Simulation summary

## AmO4Pa (P4/mmm)
DFT-r2SCAN results
magnetization M: 0.0 Bohr magnetons per atom

## EuH6LaNa (P3)
DFT-r2SCAN results
magnetization M: 0.8 Bohr magnetons per atom

## MnO6Sr2Ti (Pm-3m)
r²SCAN+U results
magnetization M: 0.1 Bohr magnetons per atom

## WNi12Zn3 (P4/mmm)
DFT-r2SCAN results
magnetization M: 0.0 Bohr magnetons per atom

## Fe2Mn7Zr3 (R-3m)
DFT-r2SCAN results
magnetization M: 0.8 Bohr magnetons per atom

## CuO8Pu2Zn (Cmmm)
DFT-r2SCAN results
magnetization M: 0.2 Bohr magnetons per atom

## FeMn2Ti (F-43m)
DFT-r2SCAN results
magnetization M: 0.5 Bohr magnetons per atom

## MnN2Na2 (Ibam)
DFT-r2SCAN results
magnetization M: 0.0 Bohr magnetons per atom

## CaTi3(BO3)4 (C2)
r²SCAN+U results
magnetization M: 0.0 Bohr magnetons per atom

## Cu2InMnSe4 (I-42m)
DFT-r2SCAN results
magnetization M: 0.5 Bohr magnetons per atom

## EuGeO6Ru (P312)
DFT-r2SCAN results
magnetization M: 0.0 Bohr magnetons per atom

## At6K3Yb (C2)
r²SCAN+rVV10 results
magnetization M: 0.1 Bohr magnetons per atom

## Sr2CuWO6 (I4/mmm)
DFT-r2SCAN results
magnetization M: 0.1 Bohr magnetons per atom

## CsRbRuO4 (P21/m)
DFT-r2SCAN results
magnetization M: 0.0 Bohr magnetons per atom

## GaIrNi2 (F-43m)
DFT-r2SCAN results
magnetization M: 0.3 Bohr magnetons per atom

## MnSbSe5Sn2 (Cmc21)
r²SCAN+rVV10 results
magnetization M: 0.0 Bohr magnetons per atom

## cryolite-type CuF6Na3 (P21/c)
DFT-r2SCAN results
magnetization M: 0.2 Bohr magnetons per atom

## TlV2Cl6 (C2/m)
r²SCAN+U+rVV10 results
magnetization M: 0.6 Bohr magnetons per atom

## Ni6Rh5Cu (Cmmm)
DFT-r2SCAN results
magnetization M: 0.8 Bohr magnetons per atom

## EuIn2 (P63/mmc)
DFT-r2SCAN results
magnetization M: 2.3 Bohr magnetons per atom

## CaFeMg14O16 (Pmmm)
r²SCAN+U results
magnetization M: 0.0 Bohr magnetons per atom

## CCoRu2Zr (P4/mmm)
DFT-r2SCAN results
magnetization M: 0.2 Bohr magnetons per atom

## Fe5O2F8 (P21)
r²SCAN+U results
magnetization M: 0.0 Bohr magnetons per atom

## Pt3V (Pmmn)
DFT-r2SCAN results
magnetization M: 0.0 Bohr magnetons per atom
experimental value: Pt3V (Pm-3m): saturation moment per atom = 0.025 μB (4.2 K, high-field magnetization to 150 kOe)